Crystal & Space group & Case & Method & Remark & Result & expt. \\
\hline
AuPt(110) & P4/mmm & film thickness 11.9 Å & PBEsol & - & surface formation energy 1.69 J m⁻² & - \\
AuCu3-type LuPd3 & - & Ti dopant on a Lu site, doped with 12.5% titanium & PBEsol & doubtful & density of states within about 0.4 eV of the Fermi energy 0.447 states/eV per atom & - \\
CoFe & Imma & (001) surface, 4.0 Å film & PBE & - & E_vac − EF 4.75 eV & - \\
Hf6NiSb2 & P31m & - & LDA & - & density of states within about 0.4 eV of the Fermi energy 0.671 states/eV per atom & - \\
PtTe & R-3m & two-dimensional (2D) nanosheet, 2 layers thick & PBE+SOC & - & density of states within about 0.2 eV of the Fermi energy 0.476 states/eV per atom & - \\
WMo3Te8 & Pmm2 & neutral Te vacancy (site 2 of 4), 24-atom supercell, elemental reference states & PET-OMat-S (machine-learned potential) & doubtful: it includes the strain energy of another functional's geometry & formation energy E_f 2.69 eV & - \\
TiTa3Al2C2 & P3m1 & neutral Ta vacancy (site 2 of 3), 32-atom supercell & vdW-DF-C09 & - & density of states within about 0.4 eV of the Fermi energy 0.353 states/eV per atom & - \\
VCoNiSi3 & R3m & neutral vanadium vacancy (4-fold site), 36-atom supercell, elemental reference states & SevenNet-l3i5 (machine-learned potential) & - & formation energy E_f 1.33 eV & - \\
rock-salt hafnium mononitride & - & neutral N vacancy, 32-atom simulation cell, N-rich chemical potentials & PBEsol & - & formation energy E_f 3.40 eV & - \\
Y4Ti3NiO12 & P-1 & - & r²SCAN+rVV10 & not the ground state & net magnetization 0.15 μB/atom & - \\
InGa2Sb3(010) & Imm2 & film thickness 20.2 Å & PBE & - & conduction band minimum below the vacuum level 4.22 eV & - \\
wurtzite indium(III) antimonide(10-10) & P63mc & film thickness 16.2 Å & LAK & doubtful: it includes the strain energy of another functional's geometry & surface formation energy 0.38 J m⁻² & - \\
half-Heusler YPdSb & - & neutral native Pd interstitial, 24-atom supercell, elemental reference states & LDA & doubtful: it includes the strain energy of another functional's geometry & formation energy E_f 0.06 eV & - \\
CdHgTe2 & Pmc21 & (110) surface, 8.0 Å film & r2SCAN & - & calculated lowest direct band-gap energy E_dir 1.335 eV & - \\
ZnGeN2 (zinc germanium dinitride) & P21/c & - & PET-OMat-S (machine-learned potential) & - & volume 12.4 Å³/atom & ZnGeN2 (Pna21): volume 11.40 Å³/atom (diffraction) \\
3C-carborundum(110) & - & H-capped slab of thickness 7.7 Å & PET-OMat-S+D3(BJ) (machine-learned potential) & - & surface energy referenced to the bulk and molecular H2 0.104 J m⁻² & - \\
InAl2As3(100) & I-4m2 & film thickness 8.2 Å & HSE06@PBE & - & calculated energy band gap 1.67 eV & - \\
rock-salt holmium monosulfide(110) & - & film thickness 3.9 Å & PET-OMat-S (machine-learned potential) & - & surface formation energy 0.97 J m⁻² & - \\
TiNbRu2(110) & Fm-3m & film thickness 4.4 Å & r2SCAN & - & E_vac − EF 4.33 eV & - \\
barite-type KO4Cl & - & - & PBE & - & calculated lowest direct band-gap energy E_dir 5.567 eV & band gap 6.0 eV (approximate value) \\
ThCd2(11-20) & P6/mmm & film thickness 7.5 Å & PBEsol & - & density of states within about 0.2 eV of the Fermi energy 1.095 states/eV per atom & - \\
WMo3Se8 & Pmm2 & neutral Mo on the Se site (site 1 of 4), 24-atom supercell & HSE06 & - & calculated widest gap in the density of states around EF 0.885 eV; calculated energy gap between occupied and unoccupied states 0.885 eV; highest spin magnetic moment among all atomic sites 2.146 Bohr magnetons & - \\
Ca2CuO2Br2 & - & neutral Ca vacancy in a sheet, 28-atom supercell & PBE+D4 & doubtful & E_vac − EF 6.17 eV & - \\
rock-salt NaF & Fm-3m & Cl substituting for F, 1 in 16 & WC & - & calculated widest gap in the density of states around EF 5.774 eV; calculated energy gap between occupied and unoccupied states 5.774 eV & undoped NaF (Fm-3m): band gap 11.9 eV \\